Computed values

formula & symmetry & case & theory & remark & result & experimental value \\
\hline
Ta2AlN3 & P-6m2 & at 4 GPa & LDA & - & unit-cell edge length a 2.874 Å; c-axis lattice parameter 8.212 Å; D_calc 12.19 g/cm³; average nearest-neighbour interatomic distance 2.135 Å; Al-site bond length averaged over the 6 nearest neighbours 2.084 Å & - \\
YSc2N3 & Immm & -0.5% uniaxial strain along [100] & PBEsol & - & unit-cell edge length a 3.230 Å; lattice parameter b 4.630 Å; c-axis lattice parameter 9.775 Å; D_calc 5.016 g/cm³; average nearest-neighbour interatomic distance 2.249 Å; shortest Sc–neighbor distance in the first coordination shell 2.219 Å & - \\
Ag2CuSn & Pmn2_1 & - & PBEsol & - & unit-cell edge length a 4.604 Å; lattice parameter b 4.976 Å; c-axis lattice parameter 5.858 Å; D_calc 9.848 g/cm³; average nearest-neighbour interatomic distance 2.805 Å; shortest Cu–neighbor distance in the first coordination shell 2.819 Å & - \\
Ti2NbVO8 & Cmm2 & under an applied pressure of 6 GPa & PBEsol & - & unit-cell edge length a 6.472 Å; lattice parameter b 6.496 Å; c-axis lattice parameter 5.883 Å; D_calc 4.936 g/cm³; average nearest-neighbour interatomic distance 1.937 Å; shortest Nb–neighbor distance in the first coordination shell 1.958 Å & - \\
WMoS2Se2 & P-6m2 & under uniaxial strain of +0.75% in the [1-100] direction & PBE+D3(BJ) & - & unit-cell edge length a 3.228 Å; c-axis lattice parameter 12.45 Å; D_calc 7.455 g/cm³; average nearest-neighbour interatomic distance 2.467 Å; shortest Mo–neighbor distance in the first coordination shell 2.514 Å; distance from molybdenum to the furthest atom in its first coordination sphere 2.519 Å & - \\
Mn2Pt3Ni3 & P6_3/mmc & - & PBE & - & unit-cell edge length a 5.372 Å; c-axis lattice parameter 8.604 Å & - \\
Zr3NbC4 & R-3m & - & PBEsol & - & unit-cell edge length a 3.260 Å; c-axis lattice parameter 31.98 Å; D_calc 7.019 g/cm³; average nearest-neighbour interatomic distance 2.293 Å; shortest Nb–neighbor distance in the first coordination shell 2.256 Å; distance from niobium to the furthest atom in its first coordination sphere 2.256 Å & - \\
YFe3Sn2 & P-62m & - & PBE & - & unit-cell edge length a 9.461 Å; c-axis lattice parameter 4.217 Å & - \\
ReFeAs & P-62m & under an applied pressure of 7.5 GPa & PBE & - & unit-cell edge length a 5.863 Å; c-axis lattice parameter 3.877 Å; D_calc 13.68 g/cm³; average nearest-neighbour interatomic distance 2.319 Å; shortest Fe–neighbor distance in the first coordination shell 2.231 Å; distance from iron to the furthest atom in its first coordination sphere 2.872 Å & - \\
GeSi2 & P-3m1 & - & PBEsol & - & unit-cell edge length a 3.895 Å; c-axis lattice parameter 9.522 Å; D_calc 3.419 g/cm³; average nearest-neighbour interatomic distance 2.363 Å; shortest Ge–neighbor distance in the first coordination shell 2.388 Å; distance from germanium to the furthest atom in its first coordination sphere 2.453 Å & - \\
Sr2HfNbO6 & P4/mmm & under an applied pressure of 3 GPa & r2SCAN & - & unit-cell edge length a 4.054 Å; c-axis lattice parameter 8.124 Å; D_calc 6.747 g/cm³; average nearest-neighbour interatomic distance 2.187 Å; shortest O–neighbor distance in the first coordination shell 2.006 Å; distance from oxygen to the furthest atom in its first coordination sphere 2.057 Å & - \\
2H-stannic sulfide & - & - & PBE+D3(BJ) & - & unit-cell edge length a 3.669 Å; c-axis lattice parameter 5.806 Å; D_calc 4.484 g/cm³; average nearest-neighbour interatomic distance 2.583 Å & a = 3.65, c = 5.89 Å (CdI2 type), density 4.5 g/cm³ (hexagonal) \\
PdNi & R-3m & -0.75% biaxial strain in the (0001) plane & PBEsol & - & unit-cell edge length a 2.631 Å; c-axis lattice parameter 12.59 Å; D_calc 10.90 g/cm³; average nearest-neighbour interatomic distance 2.590 Å; shortest Pd–neighbor distance in the first coordination shell 2.590 Å; distance from palladium to the furthest atom in its first coordination sphere 2.631 Å & - \\
MgSnO2 & P4mm & under an applied pressure of 2 GPa & PBE+D3(BJ) & - & unit-cell edge length a 3.846 Å; c-axis lattice parameter 4.289 Å; D_calc 4.580 g/cm³; average nearest-neighbour interatomic distance 2.051 Å; shortest Sn–neighbor distance in the first coordination shell 2.206 Å; distance from tin to the furthest atom in its first coordination sphere 2.206 Å & - \\
CaH2GeO4 & I-42d & under an applied pressure of 6 GPa & r2SCAN & - & unit-cell edge length a 6.983 Å; c-axis lattice parameter 6.356 Å; D_calc 3.830 g/cm³; average nearest-neighbour interatomic distance 1.415 Å; volumetric change -5.209 % & - \\
WMoC & I-4m2 & - & PBEsol & - & unit-cell edge length a 4.273 Å; c-axis lattice parameter 7.990 Å; D_calc 13.29 g/cm³; average nearest-neighbour interatomic distance 2.070 Å; shortest W–neighbor distance in the first coordination shell 2.054 Å; distance from tungsten to the furthest atom in its first coordination sphere 2.137 Å & - \\
GaAl3P2Sb2 & R3m & - & PBE & - & unit-cell edge length a 4.152 Å; c-axis lattice parameter 40.80 Å; D_calc 3.731 g/cm³; average nearest-neighbour interatomic distance 2.483 Å & - \\
Li3Al2 & R-3m & +2.4% biaxial strain in the (11-20) plane & r2SCAN & - & unit-cell edge length a 4.516 Å; c-axis lattice parameter 14.46 Å; D_calc 1.478 g/cm³; average nearest-neighbour interatomic distance 2.736 Å; shortest Al–neighbor distance in the first coordination shell 2.703 Å; distance from aluminum to the furthest atom in its first coordination sphere 3.297 Å & unstrained Li3Al2 (R-3m): a = 4.482, c = 14.18 Å (powder X-ray diffraction) \\
NbOsO4 & Cmmm & under uniaxial strain of -1% in the [100] direction & r2SCAN & - & unit-cell edge length a 6.760 Å; lattice parameter b 6.843 Å; D_calc 8.542 g/cm³; average nearest-neighbour interatomic distance 2.004 Å; shortest O–neighbor distance in the first coordination shell 1.999 Å; distance from oxygen to the furthest atom in its first coordination sphere 2.031 Å & - \\
WMoS4 & P-6m2 & - & PBE+D3(BJ) & - & unit-cell edge length a 3.151 Å; c-axis lattice parameter 12.10 Å; D_calc 6.513 g/cm³; average nearest-neighbour interatomic distance 2.404 Å & - \\
2H-aluminium nitride & - & under an applied pressure of 10 GPa & PBEsol & - & unit-cell edge length a 3.078 Å; c-axis lattice parameter 4.909 Å; D_calc 3.380 g/cm³; average nearest-neighbour interatomic distance 1.868 Å; d_min(Al–any atom) 1.868 Å & AlN (wurtzite, P63mc) at ambient pressure: a = 3.112 Å (300 K), density 3.26 g/cm³ (300 K) \\
SnHfSiO6 & P2 & at 1.5 GPa & PBEsol & - & unit-cell edge length a 5.533 Å; lattice parameter b 6.291 Å; c-axis lattice parameter 5.687 Å; D_calc 3.969 g/cm³; average nearest-neighbour interatomic distance 1.755 Å; shortest Sn–neighbor distance in the first coordination shell 1.923 Å & - \\
BiPd & Cmc21 & - & PBE & - & unit-cell edge length a 8.923 Å; lattice parameter b 7.321 Å; c-axis lattice parameter 10.77 Å; D_calc 11.91 g/cm³; average nearest-neighbour interatomic distance 2.899 Å; shortest Pd–neighbor distance in the first coordination shell 2.888 Å & a = 8.707, b = 7.203, c = 10.662 Å (diffraction, on the paper's own axes); BiPd (sobolevskite, P63/mmc): density 11.88 g/cm³ (X-ray density) \\
GaAlNSb & P3m1 & - & rVV10 & - & unit-cell edge length a 3.208 Å; c-axis lattice parameter 8.900 Å; D_calc 4.867 g/cm³; average nearest-neighbour interatomic distance 2.135 Å & - \\
Sr6ZnV2O12 & C2/m & - & PBE+U & - & unit-cell edge length a 16.65 Å; lattice parameter b 5.542 Å; c-axis lattice parameter 6.892 Å; conventional-cell β 113.7 ° & - \\
tetragonal pentamolybdenum trisilicide & - & +3% equibiaxial strain in (110) & PBEsol & - & unit-cell edge length a 9.663 Å; c-axis lattice parameter 5.016 Å; D_calc 8.009 g/cm³; average nearest-neighbour interatomic distance 2.526 Å; shortest Mo–neighbor distance in the first coordination shell 2.501 Å; distance from molybdenum to the furthest atom in its first coordination sphere 3.305 Å & unstrained Mo5Si3 (D8m, I4/mcm): a = 9.643, c = 4.91 Å; unstrained Mo5Si3 (tetragonal, I4/mcm): density 8.24 g/cm³ \\
tetragonal La2CoO4 & I4/mmm & ferromagnetic configuration & PBE & - & unit-cell edge length a 3.824 Å; c-axis lattice parameter 12.83 Å; D_calc 7.090 g/cm³; average nearest-neighbour interatomic distance 2.150 Å & - \\
Li4AgF5 & R-3m & - & PBE & - & unit-cell edge length a 2.929 Å; c-axis lattice parameter 38.76 Å; D_calc 3.989 g/cm³; average nearest-neighbour interatomic distance 2.087 Å & - \\
AlZr2NbO8 & I-4 & - & r2SCAN & - & unit-cell edge length a 4.950 Å; c-axis lattice parameter 10.45 Å; D_calc 5.585 g/cm³; average nearest-neighbour interatomic distance 1.892 Å; shortest Zr–neighbor distance in the first coordination shell 2.103 Å; distance from zirconium to the furthest atom in its first coordination sphere 2.325 Å & - \\
tantalum(V) chloride & P2_1/c & - & PBE+D3(BJ) & doubtful & unit-cell edge length a 6.598 Å; lattice parameter b 11.93 Å; c-axis lattice parameter 10.06 Å; conventional-cell β 116.3 ° & - \\
Mg4S3Te & Pm & - & r2SCAN & - & unit-cell edge length a 9.725 Å; lattice parameter b 4.173 Å; c-axis lattice parameter 9.896 Å; D_calc 2.660 g/cm³; average nearest-neighbour interatomic distance 2.494 Å; conventional-cell β 93.72 ° & - \\
AlGaO3 & R32 & - & PBEsol & - & unit-cell edge length a 4.894 Å; c-axis lattice parameter 13.23 Å; D_calc 5.254 g/cm³; average nearest-neighbour interatomic distance 1.897 Å & - \\